MACE-MPA-0 (machine-learned potential) gives rhombohedral SbGaAs2 [R3m, #160] an energy of formation of 0.00 eV/atom. PBE+D3(BJ) predicts that trigonal WTiSe4 [P-3m1, #164] has an energy of formation of -0.76 eV/atom. DFT-PBEsol predicts that hexagonal ordered Ta0.5Nb0.5N [P-6m2, #187] has an energy of formation of -1.37 eV/atom. DFT-PBEsol gives TiSiC2 [P3m1] an energy of formation of -0.12 eV/atom. PET-MAD-S 1.6 (machine-learned potential) predicts that rhombohedral Zn6AlBi [R-3m, #166] has an energy of formation of 0.12 eV/atom. SevenNet-0 (machine-learned potential) gives perovskite sodium zinc fluoride an energy of formation of -2.49 eV/atom. When NaZnF3 (Pnma) is measured, the formation enthalpy is -1344 kJ/mol (powder, 298 K, solution calorimetry in nitric acid). DFT-PBE gives rhombohedral Dy4Ni9Si5 [R-3m, #166] an energy of formation of -0.70 eV/atom. DFT-PBE gives rhombohedral GaAlO3 [R3m, #160] an energy of formation of -1.79 eV/atom. DFT (LDA) predicts that tetragonal Ti2AgIn [P4mm, #99] has an energy of formation of -0.07 eV/atom. revPBE gives trigonal MgCd5S3Se3 [P3m1, #156] (remark: doubtful: it includes the strain energy of another functional's geometry) an energy of formation of -0.76 eV/atom. DFT-PBEsol gives Y2PdInGe4 [P4/mmm] an energy of formation of -0.58 eV/atom. DFT-PBEsol gives monoclinic Ti4CN3 [C2/m, #12] an energy of formation of -1.73 eV/atom. DFT (r2SCAN) gives trigonal Sn2GePb5 [P3m1, #156] (remark: doubtful: it includes the strain energy of another functional's geometry) an energy of formation of 0.22 eV/atom. DFT-PBE predicts that cubic NaBiZr2O6 [Fm-3m, #225] has an energy of formation of -2.43 eV/atom. RPBE+D3 gives zinc blende gallium phosphide [F-43m, #216] an energy of formation of -0.45 eV/atom. Experimentally, GaP (F-43m) has a formation enthalpy of -100 kJ/mol (298 K, thermochemical tables). DFT (r2SCAN) predicts that tetragonal ordered AlAs0.5Sb0.5 [P-4m2, #115] has an energy of formation of -0.41 eV/atom. DFT-PBE gives tetragonal MoSiC2 [P-4m2, #115] an energy of formation of 0.39 eV/atom. DFT (r2SCAN) gives monoclinic NbMoRu3Co3 [Pm, #6] an energy of formation of -0.01 eV/atom. DFT-PBEsol predicts that ZrCrCSi [R3m] has an energy of formation of -0.35 eV/atom. MS2 predicts that Hf3Mo3C2N4 [P3m1] (remark: doubtful: it includes the strain energy of another functional's geometry) has an energy of formation of -0.64 eV/atom. DFT-PBE gives monoclinic ordered Sn0.4Ge0.6Se [C2/m, #12] an energy of formation of -0.29 eV/atom. DFT-PBE gives Pb2SSe [R-3m] an energy of formation of -0.56 eV/atom. DFT-PBE gives orthorhombic ordered Ge0.5Si2Sn0.5C2 [Imm2, #44] (remark: doubtful: it includes the strain energy of another functional's geometry) an energy of formation of 0.25 eV/atom. DFT-PBE gives Y2PN [P4/mmm] an energy of formation of -1.37 eV/atom. r2SCAN+rVV10 gives rhombohedral yttrium orthoaluminate (YAlO3) [R-3c, #167] (remark: doubtful: it includes the strain energy of another functional's geometry) an energy of formation of -3.75 eV/atom. In experiments on YAlO3 (perovskite, Pnma), the formation enthalpy is -1813.4 kJ/mol (298 K). DFT-PBEsol gives orthorhombic iron(III) tantalate (FeTaO4) [F222, #22] (remark: doubtful: it includes the strain energy of another functional's geometry) an energy of formation of -2.29 eV/atom. DFT (LDA) gives monoclinic ZnMnTe2 [C2/m, #12] (remark: doubtful: it includes the strain energy of another functional's geometry) an energy of formation of -0.03 eV/atom. DFT-PBEsol gives hexagonal Cd3SeTe2 [P-6m2, #187] an energy of formation of -0.25 eV/atom. DFT-PBE gives monoclinic Hf2Ti5N7 [C2/m, #12] (C2/m ordering, 43% unlike pairs) an energy of formation of -1.81 eV/atom. DFT-PBE predicts that In2AlN3 [C2/m] has an energy of formation of 0.01 eV/atom. PET-OMat-S (machine-learned potential) gives Pt3Ga2Sb2 [C2/m] an energy of formation of -0.48 eV/atom. DFT-PBEsol gives monoclinic ordered SnS1.25Se0.75 [Cm, #8] an energy of formation of -0.39 eV/atom.